Calculated properties

Formula & Space group & System & Method & Remark & Result & expt. \\
\hline
AgZn2InS4 & I-42m, tetragonal & neutral vacant zinc site (Va_Zn), at the Zn-rich extreme & r²SCAN & - & defect formation enthalpy ΔHf 3.98 eV & - \\
(NO2)7Sb8(PO2)F48 & Immm, orthorhombic & - & optB86b-vdW & - & mass per unit volume 3.41 g/cm3; energy relative to competing phases 49 meV per atom & - \\
Fe9Co7(110) surface & Pm-3m, cubic & - & RPBE & - & energy of oxygen adsorption with the revised Perdew–Burke–Ernzerhof (RPBE) functional -0.58 eV; energy of carbon adsorption with the revised Perdew–Burke–Ernzerhof (RPBE) functional 1.54 eV; carbon adsorption energy minus oxygen adsorption energy calculated with the RPBE functional 2.13 eV & - \\
SnSe5 & C2/m, monoclinic & - & DD-r2SCANH with spin-orbit coupling & - & calculated energy gap 0.75 eV & - \\
CaMnC(001) surface & P4/nmm, tetragonal & - & RPBE & on (001), next to C and Ca & final-state energy EFS for N2 dissociation (adjacent fragments, RPBE) -2.58 eV & - \\
V64NiAl31C32 & P-6m2, hexagonal & - & r²SCAN & - & net spin moment 0.00 μB per atom & - \\
ScAlCO & R-3m & - & r2SCAN+rVV10 & - & mass per unit volume 3.59 g/cm3; energy relative to competing phases 15 meV per atom; cohesive energy 6.58 eV atom⁻¹ & - \\
FeSi-type MnSi & - & - & r²SCAN & - & mass per unit volume 5.82 g/cm3; energy relative to competing phases -10 meV per atom; cohesive energy 4.27 eV atom⁻¹; DOS at EF 0.25 per eV per atom & density 5.9 g/cm³ (cubic) \\
Ba16Zr3Ti12WO48 & R3m, rhombohedral & - & r²SCAN & - & V/N 13.3 Å³ per atom & - \\
PrNi2P2 & I4/mmm, tetragonal & - & r²SCAN & - & mass per unit volume 7.08 g/cm3; energy relative to competing phases 2 meV per atom; DOS at EF 0.34 per eV per atom & - \\
NaTa3O8 & Ibam, orthorhombic & - & r²SCAN & - & V/N 11.0 Å³ per atom & volume 11.05 Å³/atom (diffraction) \\
ZrVW & Imma, orthorhombic & - & r²SCAN & - & bulk modulus B 176 GPa & - \\